First-principles data

* Sr₂Pb₂CePrCu₃O₁₀ (Cm): r2SCAN+U (remark: 4f moments left out) largest atom-resolved magnetic moment 0.60 μ_B, magnetization 0.00 T, min(E_non-FM) − E_FM -163 meV per magnetic atom
* BaIrO₃ (C2/c): DFT-r2SCAN largest atom-resolved magnetic moment 0.64 μ_B, magnetization 0.17 T, abs(P(E_F)) 76 %, min(E_non-FM) − E_FM 7 meV per magnetic atom; vs lab value: BaIrO3 (9-layer polytype, C2/m): saturation moment per atom 0.006 μB (5 K, magnetisation)
* Fe5AlS8 (P3m1): DFT-r2SCAN largest atom-resolved magnetic moment 3.46 μ_B, magnetization 0.00 T, abs(P(E_F)) 0.00 %, min(E_non-FM) − E_FM -312 meV per magnetic atom
* PbY₃Mn₄Te₂₀ (Pmm2): r2SCAN+rVV10 largest atom-resolved magnetic moment 4.16 μ_B, magnetization 0.00 T, abs(P(E_F)) 0.00 %, min(E_non-FM) − E_FM -394 meV per magnetic atom
* CoBe₂ (P6̄2m): DFT-r2SCAN (remark: the magnetic order is undecided) largest atom-resolved magnetic moment 1.15 μ_B, magnetization 0.48 T, abs(P(E_F)) 5 %, min(E_non-FM) − E_FM 1 meV per magnetic atom
* FeGeO3 (P-1): r2SCAN+U largest atom-resolved magnetic moment 3.41 μ_B, magnetization 0.00 T, min(E_non-FM) − E_FM -15 meV per magnetic atom
* Ni₆CrO₈ (Fm3̄m): r2SCAN+U+rVV10 (remark: the magnetic order is undecided) largest atom-resolved magnetic moment 1.73 μ_B, magnetization 0.16 T, min(E_non-FM) − E_FM -81 meV per magnetic atom
* La₂Fe₂Si₂N (C2/m): DFT-r2SCAN largest atom-resolved magnetic moment 2.03 μ_B, magnetization 0.00 T, abs(P(E_F)) 0.00 %, min(E_non-FM) − E_FM -199 meV per magnetic atom
* ZnCoS₂ (P4̄m2): DFT-r2SCAN largest atom-resolved magnetic moment 2.27 μ_B, magnetization 0.00 T, min(E_non-FM) − E_FM -128 meV per magnetic atom
* DyMgNi₄ (F4̄3m): DFT-r2SCAN (remark: 4f moments left out; the magnetic order is undecided) largest atom-resolved magnetic moment 0.08 μ_B, magnetization 0.03 T, abs(P(E_F)) 10 %, min(E_non-FM) − E_FM 0.0 meV per magnetic atom
* TiFeRhAl (P42/mmc): DFT-r2SCAN largest atom-resolved magnetic moment 0.34 μ_B, magnetization 0.00 T, min(E_non-FM) − E_FM -152 meV per magnetic atom
* TaFeCo₄ (P3m1): DFT-r2SCAN largest atom-resolved magnetic moment 3.12 μ_B, magnetization 1.44 T, abs(P(E_F)) 4 %, min(E_non-FM) − E_FM 10 meV per magnetic atom
* FeAlO₂(OH)₂ (Pmn2₁): r2SCAN+rVV10 largest atom-resolved magnetic moment 3.78 μ_B, magnetization 0.00 T, min(E_non-FM) − E_FM -206 meV per magnetic atom
* Zr₂TiAu₄ (I4mm): DFT-r2SCAN largest atom-resolved magnetic moment 0.78 μ_B, magnetization 0.02 T, abs(P(E_F)) 11 %, min(E_non-FM) − E_FM -21.7 meV per magnetic atom
* Fe₅Co₅Al₆Si₄ (P4/m): DFT-r2SCAN largest atom-resolved magnetic moment 0.43 μ_B, magnetization 0.01 T, abs(P(E_F)) 11 %
* VFe₂Co (F4̄3m): DFT-r2SCAN largest atom-resolved magnetic moment 2.97 μ_B, magnetization 1.42 T, abs(P(E_F)) 56 %, min(E_non-FM) − E_FM 113 meV per magnetic atom
* V7WO16 (Fmmm): DFT-r2SCAN largest atom-resolved magnetic moment 1.19 μ_B, magnetization 0.44 T, abs(P(E_F)) 100 %, min(E_non-FM) − E_FM 25 meV per magnetic atom
* Ni₃Pt₃Rh₄Ir₂O₁₈ (Pbam): r2SCAN+U largest atom-resolved magnetic moment 1.67 μ_B, magnetization 0.07 T, abs(P(E_F)) 16 %, min(E_non-FM) − E_FM 19 meV per magnetic atom
* Cu2Pd3O8 (Cmmm): r2SCAN+U largest atom-resolved magnetic moment 0.68 μ_B, magnetization 0.00 T, abs(P(E_F)) 98 %, min(E_non-FM) − E_FM -19 meV per magnetic atom
* cubic SrCuO₃: DFT-r2SCAN (remark: the magnetic order is undecided) largest atom-resolved magnetic moment 0.12 μ_B, magnetization 0.07 T, abs(P(E_F)) 48 %, min(E_non-FM) − E_FM 2 meV per magnetic atom
* TbBiV₂W₂O₁₂ (Pc): r2SCAN+U (remark: 4f moments left out) largest atom-resolved magnetic moment 1.49 μ_B, min(E_non-FM) − E_FM 3 meV per magnetic atom
* NbMoO₄ (P2/c): r2SCAN+U largest atom-resolved magnetic moment 1.74 μ_B, magnetization 0.00 T, min(E_non-FM) − E_FM -62 meV per magnetic atom
* ScCrTe₃ (P6₃22): DFT-HSE06 (remark: the magnetic order is undecided) largest atom-resolved magnetic moment 3.29 μ_B, magnetization 0.00 T
* SrPbMnUO₆ (Pc): r2SCAN+U (remark: the magnetic order is undecided) largest atom-resolved magnetic moment 4.20 μ_B, magnetization 0.41 T, min(E_non-FM) − E_FM 0.0 meV per magnetic atom
* Li₄CrVO₆ (C2): r2SCAN+U largest atom-resolved magnetic moment 2.33 μ_B, magnetization 0.00 T, min(E_non-FM) − E_FM -3 meV per magnetic atom
* AlV₃O₆F₂ (Pmm2): DFT-HSE06 (remark: the magnetic order is undecided) largest atom-resolved magnetic moment 1.48 μ_B, magnetization 0.38 T, min(E_non-FM) − E_FM 0.0 meV per magnetic atom
* ruthenarsenite (RuAs): DFT-r2SCAN largest atom-resolved magnetic moment 0.32 μ_B, magnetization 0.00 T, abs(P(E_F)) 0.00 %, min(E_non-FM) − E_FM -13 meV per magnetic atom
* Co₂P (P6̄): DFT-r2SCAN largest atom-resolved magnetic moment 1.22 μ_B, magnetization 0.00 T, abs(P(E_F)) 0.00 %
* La3ZnN2 (P63/mmc): DFT-r2SCAN largest atom-resolved magnetic moment 0.21 μ_B, magnetization 0.00 T, abs(P(E_F)) 0.00 %, min(E_non-FM) − E_FM -16 meV per magnetic atom
* Nb₃VO₅ (P1̄): r2SCAN+U largest atom-resolved magnetic moment 2.12 μ_B, magnetization 0.00 T, min(E_non-FM) − E_FM -89 meV per magnetic atom
* Cu₃RuO₆ (R3̄): DFT-r2SCAN largest atom-resolved magnetic moment 1.20 μ_B, magnetization 0.12 T, abs(P(E_F)) 93 %, min(E_non-FM) − E_FM 33 meV per magnetic atom
* Cr₅O₁₂ (Pbcn): r2SCAN+U largest atom-resolved magnetic moment 2.33 μ_B, magnetization 0.00 T, min(E_non-FM) − E_FM -12 meV per magnetic atom